Calculated properties

DFT (PBEsol) gives Zr2MnIr2CuAl2 in Fmm2, no. 42 a DOS within ~0.4 eV of EF of 0.547 states/eV per atom.
r2SCAN meta-GGA gives TiNi4Pt in F-43m, no. 216 (at 10 GPa) a volume per atom of 11 Å3/atom.
DD-PBE0 predicts that LuNbO4 in I41/amd, no. 141 has an energy at which optical absorption first reaches 10 per micrometre of 7.173 eV, a R(589 nm) of 10.23 %, a n(589 nm) of 1.940, an Im(ñ) at 589 nm of 0.000, a n(193 nm) of 2.393 and an Im(ñ) at 193 nm of 0.000.
PET-OMAD-S (machine-learned potential) predicts that Rb4O8ICl3 in Imm2 (+1% uniaxial strain along [010]) has a volume per atom of 20 Å3/atom.
r²SCAN+SOC gives BaAgAl2 in R-3m a DOS within ~0.2 eV of EF of 0.739 states/eV per atom and an average Fermi velocity of 4.351 10⁵ m/s.
r2SCAN meta-GGA gives Mn2Ti3AlS8 in R-3m, no. 166 a formation energy from the elements of -1.4 eV per atom.
GAM gives Ga2Al4N3P3 in P3m1, no. 156 a formation energy from the elements of -0.1 eV per atom.
r2SCAN meta-GGA gives ErCoC in P42/mmc, no. 131 (-1.6% uniaxial strain along [100]) (remark: doubtful: the cells may be in different spin or electronic states, so their differences needn't come from the stated change) a volume per atom of 15 Å3/atom.
HSE06 hybrid DFT predicts that SnMn2SeS2 in C2/m, no. 12 (on the lattice of SnPt2SeS2) has a magnetic moment per atom of 1.5 μ_B/atom.
MACE-MPA-0 (machine-learned potential) gives Ca4TiN4 in P-1, no. 2 (-2% uniaxial strain along [001]) a strain-induced change in total energy of 1.218 meV atom⁻¹ and a uniaxial stress (+ tensile, − compressive) of -1.176 GPa.
r2SCAN meta-GGA gives B4P2NSb in P3m1, no. 156 a mass per unit volume of 4.219 g cm⁻³, an average nearest-neighbor distance of 1.872 Å, a lattice parameter along the a axis of 3.206 Å, a c of 10.65 Å and an avg. NN distance at the N site (4 neighbors) of 1.827 Å.
DFT (PBEsol) gives Hf2TiNi4Ge4 in Immm, no. 71 a formation energy from the elements of -0.7 eV per atom.
r2SCAN meta-GGA predicts that Fe4Co2PdNi in Amm2, no. 38 (remark: doubtful: it relaxed to a cell whose proportions differ from the given one's by over 8%) has a DOS within ~0.2 eV of EF of 0.947 states/eV per atom, a spin polarisation in the vicinity of the Fermi level of -72.08 % and a largest local magnetic moment (spin contribution) of 3.166 Bohr magnetons.
WC gives Y2Sc2InN5 in C2, no. 5 (remark: doubtful) an electron effective mass of 0.39 m0.
HSE06 hybrid DFT predicts that YLuN2 in P-3m1, no. 164 has a calculated lowest direct bandgap of 1.601 eV.
WC gives rock-salt ScSe in Fm-3m a volume per atom of 20 Å3/atom. Experiment gives it a volume of 20.09 Å³/atom (diffraction).
HSE06 hybrid DFT predicts that UAsS in I4/mmm, no. 139 (remark: doubtful) has a volume per atom of 21 Å3/atom. Measurements on UAsS (P4/nmm) find a volume of 20.18 Å³/atom (diffraction).
r2SCAN meta-GGA gives KAg2TlSe2 in P-3m1 a volume per atom of 27 Å3/atom.
mBEEF predicts that stillwellite-type BaBPO5 has a volume per atom of 13 Å3/atom. In experiments on it, the volume is 12.75 Å³/atom (diffraction).
EAM (force field) predicts that ZrTaAl in P63/mmc has a frequency of the lowest Γ-point optical mode (negative values denote imaginary frequencies) of -57.77 cm-1.
DFT-LDA predicts that LaCoSi in P4/nmm, no. 129 has a DOS within ~0.2 eV of EF of 0.519 states/eV per atom, a spin polarisation in the vicinity of the Fermi level of 32.49 % and a largest local magnetic moment (spin contribution) of 0.374 Bohr magnetons.
PET-OMat-S+D3(BJ) (machine-learned potential) predicts that LiHg2GaSe4 in I-4, no. 82 has a K0 of 43 GPa.
mBEEF gives Mn2Pd3Al in P4mm, no. 99 a magnetic moment per atom of 1.4 μ_B/atom.
r²SCAN+D3(BJ) gives Ti3ZrS3Se5 in Cm, no. 8 (at 8 GPa) a lattice parameter along the a axis of 22.81 Å, a lattice constant b of 3.445 Å, a c of 5.959 Å, a mass per unit volume of 5.330 g cm⁻³, an average nearest-neighbor distance of 2.451 Å and a smallest first-neighbour distance of sulfur of 2.384 Å.